DFT results

PET-OMat-S+D3(BJ) (machine-learned potential) gives BiSbSeS2 (space group R3m) a V/N of 25.6 Å3/atom.

MACE-MPA-0 (machine-learned potential) gives Co2NiSi6 (space group P-3m1) a V/N of 13.1 Å3/atom.

LDA gives hexagonal trisodium bismuthide (space group P63/mmc) a V/N of 28.9 Å3/atom.

PBE+D4 predicts that CsRbBrI (space group I4/mmm) has a V/N of 42.7 Å3/atom.

MACE-MPA-0 (machine-learned potential) gives ordered Fe2Sb0.5As0.5 (space group P4mm) a V/N of 14.6 Å3/atom.

PBEsol predicts that HfTa2C3 (space group I4/mmm) has a V/N of 11.3 Å3/atom.

PET-OMat-S (machine-learned potential) gives Sm2O2Te (space group I4/mmm) a V/N of 20.6 Å3/atom. Experiment gives Sm2O2Te (I4/mmm) a volume of 20.23 Å³/atom (diffraction).

optB88-vdW predicts that RbYCdN2 (space group P222) has a V/N of 24.6 Å3/atom.

PET-OMat-S (machine-learned potential) gives ordered In0.25Al0.25Ga0.5 (space group Pmmm) a V/N of 20.5 Å3/atom.

PBE+D3(BJ) gives silicon(IV) sulfide (SiS2) (space group P42/nmc) a V/N of 20.4 Å3/atom. Measurements on SiS2 (I-42d) find a volume of 21.34 Å³/atom (diffraction).

WC predicts that FeNi (space group Pm-3m) has a V/N of 11.2 Å3/atom. Experimentally, FeNi (P4/mmm) has a volume of 11.49 Å³/atom (diffraction).

PBEsol predicts that Sn2Pb2SSe2Te (space group Pmmm) has a V/N of 27.9 Å3/atom.